Computed values

We ran HSE06@PBE on orthorhombic ordered W0.25Mo0.75S2 [Pmm2, orthorhombic] and found that its calculated energy band gap is 1.3 eV.
We ran PBE on Ti3Ta3C4Si2 [P3m1] (-0.8% biaxial strain in the (0001) plane) and found that its density of states within about 0.4 eV of the Fermi energy is 0.362 states/eV per atom, its E(ε) − E(0) is 1.795 meV/atom and its half-trace of the in-plane stress tensor (compression negative) is -2.399 GPa.
When monoclinic ordered Ga0.75Al0.25As [Pm, monoclinic] (+2% biaxial strain in the (001) plane, other dimensions held) is calculated with HSE06@PBE, the calculated minimum direct band gap is 1.175 eV. In the lab, Ga0.75Al0.25As (alloy, F-43m) shows a band gap of 1.81 eV (film, 300 K, direct, reflectivity).
When cubic Sr2ZnMoO6 (+2.25% biaxial strain in the (110) plane, other dimensions held) is calculated with PBE0@PBE, the calculated energy band gap is 4.7 eV. In the lab, unstrained Sr2ZnMoO6 (I4/m) shows a band gap of 2.7 eV (powder, diffuse reflectance).
We ran PBEsol on monoclinic ruthenium manganese oxide RuMn3O8 [Pm, monoclinic] (+0.8% uniaxial strain along [100]) (remark: not the ground state; doubtful) and found that its net magnetization is 0.6 μB per atom.
We ran PBEsol on YLuAl2O6 [P21/c] and found that its E_form is -3.2 eV/atom.
We ran PBEsol on monoclinic intermetallic TaW7 [P2/m, monoclinic] and found that its E_form is 0.0 eV/atom.
When rhombohedral intermetallic Li4CoZnIn2 [R3m, rhombohedral] is calculated with MACE-MPA-0 (machine-learned potential), the E_form is -0.2 eV/atom.